Computed values

Within r²SCAN+rVV10, Cs2LiAlCl6 (P-3m1) is found to have a formation energy per atom of -2.20 eV/atom.
Zn3SiO5 (C2) was studied in r²SCAN, where its density ρ equals 4.25 g/cc, its energy relative to competing phases equals 141 meV per atom and its cohesive energy (E_coh) equals 4.57 eV/atom.
NaSn5 (Pmmm) was studied in r²SCAN, where its electrical resistivity of a square nanowire 8 nm wide at room temperature (r2SCAN) equals 15.2 μΩ·cm.
Be2TiO4 (P2_12_12) (temperature: 300) was studied in r²SCAN, where its maximum directional lattice thermal conductivity at room temperature from the Boltzmann transport equation with r2SCAN equals 13.69 W/(m·K), its r2SCAN BTE phonon thermal conductivity κph in the direction of poorest heat conduction at room temperature equals 10.25 W/(m·K), its ratio of maximum to minimum directional lattice thermal conductivity at room temperature from the Boltzmann transport equation with the r2SCAN functional equals 1.34, its mean κ_lat at room temperature with no phonon–isotope scattering (r2SCAN phonon BTE) equals 12.62 W/(m·K), its mean relative phonon linewidth at room temperature (BTE, r2SCAN) equals 1.4 % and its relative coherence contribution to the lattice thermal conductivity at room temperature (BTE, r2SCAN) equals 4 %.
Within HSE, NaMn2SbSe (P4mm) is found to have a calculated minimum direct band gap of 1.83 eV.
Na2ZrCl6 (P2_1/c) was studied in r²SCAN+rVV10, where its formation energy per atom equals -2.19 eV/atom. In the lab, Na2ZrCl6 (P-3m1) shows a formation enthalpy of -1835 kJ/mol, or -2.113 eV/atom (298 K).
KBaPdH3 (P6_3/mmc) was studied in GGA-PBE, where its magnetic moment per atom equals 0.00 μ_B/atom.
Within r²SCAN, rock salt ZrS (without spin polarization) is found to have a volume of 17.8 Å³ per atom. Experimentally, ZrS (P4/nmm) has a volume of 19.88 Å³/atom (diffraction).
PtAlSi (Pnma) was studied in GGA-PBE, where its formation energy per atom equals -0.73 eV/atom.
Within GGA-PBE, Ti3Rh5 (Cmmm) is found to have a formation energy per atom of -0.76 eV/atom.
CsCaSb (P4/nmm) (temperature: 1200) was studied in PET-MAD, by classical dynamics at 300 K, where its linear thermal expansion coefficient at room temperature from molecular dynamics with a universal interatomic potential equals 21.8 ×10⁻⁶ K⁻¹.
Within rev-vdW-DF2, alpha-GeTe is found to have a density ρ of 6.03 g/cc and an energy relative to competing phases of -60 meV per atom. When it is measured, the density is 6.14 g/cm³.
Y2CH2 (P-3m1) was studied in PBEsol, fully quasi-harmonic, where its fully quasi-harmonic average linear thermal expansivity at room temperature using the PBEsol functional equals 8.2 ×10⁻⁶ K⁻¹.
Within r²SCAN, KAlSi (I4_1md) is found to have a calculated electronic band gap of 0.00 eV.
rutile MgF2 was studied in HSE06, on the structure from r²SCAN+rVV10, of the electrons alone, at long wavelengths, where its index of refraction calculated with HSE06 equals 1.386 and its Δn (HSE06) equals 0.012. Measurements on MgF2 (P42/mnm) find a refractive index of 1.38 (tetragonal, anisotropic) and a size of the birefringence of 0.012 (single crystal, green light, optically positive).
Within isotropic Eliashberg theory in PBEsol, LiScRuSn (F-43m) is found to have an isotropic Eliashberg Tc of 1.2 K.
Within r²SCAN+rVV10, CsAuP (Cmce) is found to have a calculated minimum direct band gap of 1.52 eV.
CdZnGe2P4 (I-4) was studied in HSE, where its calculated electronic band gap equals 1.86 eV.
defect chalcopyrite HgGa2Se4 was studied in perturbation theory for the dielectric response (r²SCAN), where its high-frequency dielectric constant ε∞ used in the polaron model equals 7.61.
ThIr2Ge2 (I4/mmm) was studied in r²SCAN, where its volume equals 18.2 Å³ per atom.
Mg(IO3)2 (P21) was studied in r²SCAN, where its ε∞ equals 3.45, its lowest optical phonon frequency ω_opt(Γ) equals 60 cm⁻¹, its ω_max(Γ) with LO–TO splitting equals 864 cm⁻¹ and its average polar-mode frequency ⟨ω⟩ equals 298 cm⁻¹.
Within r²SCAN+rVV10, ordered In0.5Ga0.5S (P2_1/m) is found to have a magnetic moment per atom of 0.00 μ_B/atom.
Within r²SCAN, half-Heusler TiCoAs (temperature: 300) is found to have a maximum directional lattice thermal conductivity at room temperature from the Boltzmann transport equation with r2SCAN of 36.08 W/(m·K), a r2SCAN BTE phonon thermal conductivity κph in the direction of poorest heat conduction at room temperature of 36.08 W/(m·K), a ratio of maximum to minimum directional lattice thermal conductivity at room temperature from the Boltzmann transport equation with the r2SCAN functional of 1.00, a mean κ_lat at room temperature with no phonon–isotope scattering (r2SCAN phonon BTE) of 36.92 W/(m·K), a mean relative phonon linewidth at room temperature (BTE, r2SCAN) of 0.2 % and a relative coherence contribution to the lattice thermal conductivity at room temperature (BTE, r2SCAN) of 0.0 %.
Within r²SCAN+rVV10, NbOCl2 (Fddd) (gap: HSE06, wavelength: 420, thickness: 500) is found to have a calculated Kane energy EP of the lowest direct interband transition of 0.01 eV.
RbBr3 (I4/mcm) was studied in DD-r²SCANH with spin-orbit coupling, where its calculated electronic band gap equals 3.81 eV.
ThPd3 (Pm-3m) was studied in r²SCAN, where its lowest Drude plasma frequency in any crystal direction equals 1.98 eV, its ωp (maximum over directions) equals 1.98 eV, its Fermi velocity (RMS average) equals 2.53 10⁵ m/s, its ρλ product equals 48.9 10⁻¹⁶ Ω m², its minimum ρλ over the transport axes equals 48.9 10⁻¹⁶ Ω m² and its resistivity times electron mean free path along the axis where the product is largest equals 48.9 10⁻¹⁶ Ω m².
Ta4WTe2 (I4/mmm) was studied in r²SCAN+rVV10, where its solar absorptance of a flat surface equals 47 %, its −ε′/ε″ (633 nm) equals 0.00, its reflectivity at 633 nm equals 53 % and its reflectance difference between polarizations at 633 nm equals 9 points.
Within r²SCAN, Ti3Ta2Sb (P-3m1) is found to have a formation energy per atom of -0.19 eV/atom.
Within evGW0 from PBE, ZnSc2S4 thiospinel is found to have a minimum direct band gap (evGW0) of 2.17 eV. As measured, ZnSc2S4 (Fd-3m) has an optical gap of 2.1 eV (spinel, optical absorption).
Within GGA-PBEsol, SrPt3P (I4mm) is found to have a magnetic moment per atom of 0.00 μ_B/atom.
Ca2PCl (R-3m) was studied in r²SCAN, where its magnetic moment per atom equals 0.00 μ_B/atom.
Within optB86b-vdW, Ge3As2Te6 (R-3m) is found to have a formation energy per atom of -0.05 eV/atom.